Computed values

crystal; space group; system; experiment; functional; result
KNaMg2Ge4O10F2; C2/m, no. 12; -; -; r2SCAN+rVV10; calculated minimum direct band gap 4.181 eV
SrSnSe2 (strontium tin selenide); Cm, no. 8; -; -; LAK; calculated minimum direct band gap 1.024 eV
Al3NPAs; Imm2, no. 44; +1% uniaxial strain along [010], other dimensions held; -; HSE06; calculated minimum direct band gap 1.190 eV
CaB2SiO6; R-3, no. 148; -; -; HSE06; calculated minimum direct band gap 7.928 eV
Na2TiO3 (sodium titanium oxide); Imm2, no. 44; -; -; mBJ; calculated minimum direct band gap 4.638 eV
K2Mg2Si2O7; P-31m, no. 162; -; -; HSE06; calculated minimum direct band gap 7.058 eV
MgHg4Te5 (magnesium mercury telluride); R3m, no. 160; -; -; HISS; "calculated minimum direct band gap 0.621 eV; hole conductivity effective mass (directional harmonic mean) 0.118 m0"
GaAl2N3; Cmc21; -; GaAl2N3 (alloy, P63mc): band gap = 4.87 eV (film, optical transmittance and reflectance); SCAN; calculated minimum direct band gap 4.045 eV
α-anhydrous magnesium chloride; -; -; band gap = 7.5 eV (estimated from Cl K X-ray emission and absorption spectra); r2SCAN+D4; calculated minimum direct band gap 6.474 eV
cadmium monosulfide (CdS); R3m, no. 160; -; CdS (P63mc): band gap = 2.42 eV (bulk); TASK; calculated minimum direct band gap 2.707 eV
Sc2InGaN4 (scandium indium gallium nitride); P2/m, no. 10; +2.4% biaxial strain in the (001) plane; -; PBEsol; calculated minimum direct band gap 1.836 eV
RbMgAgTe2 (rubidium magnesium silver telluride); I-4m2, no. 119; +1% uniaxial strain along [001]; -; DD-r2SCANH; calculated minimum direct band gap 2.981 eV
LaScGe2O7; C2; -; -; evGW0@r2SCAN; calculated minimum direct band gap 6.612 eV
AlSCl; P3m1; -; -; LDA; calculated minimum direct band gap 3.554 eV
titanium orthosilicate (TiSiO4); I-4m2, no. 119; on the lattice of TiGeO4; -; r²SCAN; calculated minimum direct band gap 2.585 eV
HfZrSnS6 (hafnium zirconium tin sulfide); Cm, no. 8; +2% biaxial strain in the (001) plane; -; evGW0@PBEsol; calculated minimum direct band gap 1.984 eV